Computed values

Within RPBE, a (0001) slab of hexagonal Ti4Ta2Sn3C4 (titanium tantalum tin carbide) (space group #187) (slab: large) is found to have an adsorption energy of CO by RPBE of -0.01 eV.

LaNi2Al3 (space group P6/mmm) was studied in r2SCAN, where its spin polarisation of the current, negative for the minority spin equals 0.00 %, its lowest plasma frequency of any direction equals 4.79 eV, its highest plasma frequency of any direction equals 4.97 eV, its resistivity times mean free path equals 11.3 10⁻¹⁶ Ω m², its resistivity times mean free path, along the best axis equals 10.9 10⁻¹⁶ Ω m² and its resistivity times mean free path, along the worst axis equals 12.3 10⁻¹⁶ Ω m².

monoclinic NaNbN2 (sodium niobium nitride) (space group #14) was studied in r2SCAN, where its net moment equals 0.00 μB/atom.

CuZr2N3 (space group R-3m) was studied in HSE06, where its theoretical least direct gap equals 2.59 eV, its theoretical band gap with spin-orbit coupling equals 2.38 eV, its density equals 6.06 g/cm³ and its energy above competing phases equals 20 meV/atom.

Within r2SCAN, LiBaThZnSi2 (space group P3m1) is found to have a shear modulus of 38 GPa and a Young's modulus of 93 GPa.

Within r2SCAN+rVV10, rhombohedral Rb13LiAg7Tb7Cl42 (space group #146) is found to have a volume of 28.5 Å³/atom.

Pd3PtAs8 (space group P21) was studied in r2SCAN+rVV10, where its net moment equals 0.00 μB/atom.

tetragonal BaTi2As2O (space group #123) was studied in r2SCAN, where its volume equals 20.1 Å³/atom.

A (20-1) slab of monoclinic CrRh2Te4 (chromium rhodium telluride) (space group #12) (slab: large) was studied in r2SCAN, where its adsorption energy of H by r2SCAN equals -0.13 eV.

Within r2SCAN, a (11-20) slab of rhombohedral V-Fe-Co compound VFe4Co3 (space group #166) is found to have a surface energy of 2.55 J/m2.

triclinic Na2AcNiAl21O35 (space group #2) was studied in r2SCAN, where its bulk modulus equals 173 GPa.

A (10-4) slab of monoclinic SiB4CP4 (space group #8) was studied in r2SCAN+rVV10 (remark: may be polar), where its surface energy equals 2.99 J/m2.

The (100) surface of Ca2ScOsO6 (space group P21/c) (on: cation) was studied in r2SCAN (remark: with the H2O split), where its adsorption energy of H2O on a metal or metalloid ion equals -2.28 eV and its adsorption energy of CO on a metal or metalloid ion less that of H2O equals 0.64 eV.

trigonal Dy2O3 (dysprosium oxide) (space group #164) was studied in r2SCAN+rVV10, where its volume equals 13.3 Å³/atom. When Dy2O3 (Ia-3) is measured, the volume is 15.01 Å³/atom (diffraction).

rhombohedral GaSnS3Cl (space group #148) was studied in r2SCAN+rVV10, where its energy of formation equals -0.72 eV/atom.

Within r2SCAN, trigonal Ti19C16O4 (space group #164) is found to have a density of 4.82 g/cm³, an energy above competing phases of 52 meV/atom, a cohesive energy of 7.04 eV/atom and a states at Fermi level of 0.19 per eV per atom.

Within DD-r2SCANH with spin-orbit coupling, hexagonal Na5CuP2 (sodium copper phosphide) (space group #194) is found to have a theoretical band gap of 1.79 eV.

Within r2SCAN, hexagonal Y5O4 (yttrium oxide) (space group #194) is found to have a surface energy of the lowest termination of the easiest face of 0.93 J/m² and a work function of the lowest termination of the easiest face of 2.43 eV.

Within r2SCAN, tetragonal WO3 (tungsten oxide) (space group #122) is found to have an energy of formation of -2.29 eV/atom. Experimentally, WO3 (P21/c) has a formation enthalpy of -201.45 kcal/mol (298 K, yellow form).

Within r2SCAN, orthorhombic ZrFeP (zirconium iron phosphide) (space group #62) is found to have a volume of 14.5 Å³/atom.

Within r2SCAN, monoclinic Ca4Ni3O10 (calcium nickel oxide) (space group #14) is found to have a density of 4.38 g/cm³, an energy above competing phases of 28 meV/atom and a cohesive energy of 5.03 eV/atom.

ZnSnSbAs (space group Cc) was studied in r2SCAN+rVV10, where its volume equals 27.9 Å³/atom.

Within r2SCAN+rVV10, Pb2Pa2O7 (space group Fd-3m) is found to have a shear modulus of 49 GPa and a Young's modulus of 130 GPa.

A (112) slab of tetragonal Ni2B (nickel boride) (space group #140) (spin polarisation off) was studied in r2SCAN, where its surface energy equals 2.51 J/m2.

triclinic LiMg7Hg23BS32 (space group #1) was studied in HSEsol, where its theoretical band gap equals 1.31 eV.

Within LDA against the same mixture relaxed again, orthorhombic Na-Au-In-Pb compound NaAuIn3Pb (space group #63) (compare: mixture) is found to have an energy in LDA above the mixture of its competing phases of 7 meV per atom.

Within r2SCAN+rVV10, Ba2ScRuAsO3 (space group P4/nmm) is found to have a density of 6.34 g/cm³, an energy above competing phases of -47 meV/atom, a cohesive energy of 6.00 eV/atom and a states at Fermi level of 0.09 per eV per atom.

cubic Cu5Ga3Te6I2 (space group #217) was studied in r2SCAN+rVV10, where its shear modulus equals 25 GPa and its Young's modulus equals 64 GPa.

LaB3N (space group I4/mmm) was studied in r2SCAN, where its bulk modulus equals 150 GPa.

tetragonal Ag2Cd7S8 (silver cadmium sulfide) (space group #115) was studied in r2SCAN+rVV10, where its energy of formation equals -0.63 eV/atom.

The (021) surface of Hf3TaO6 (space group Cmm2) was studied in r2SCAN, where its surface energy equals 1.41 J/m2.

A (010) slab of monoclinic ScTi5N3 (scandium titanium nitride) (space group #12) was studied in r2SCAN, where its surface energy equals 1.95 J/m2.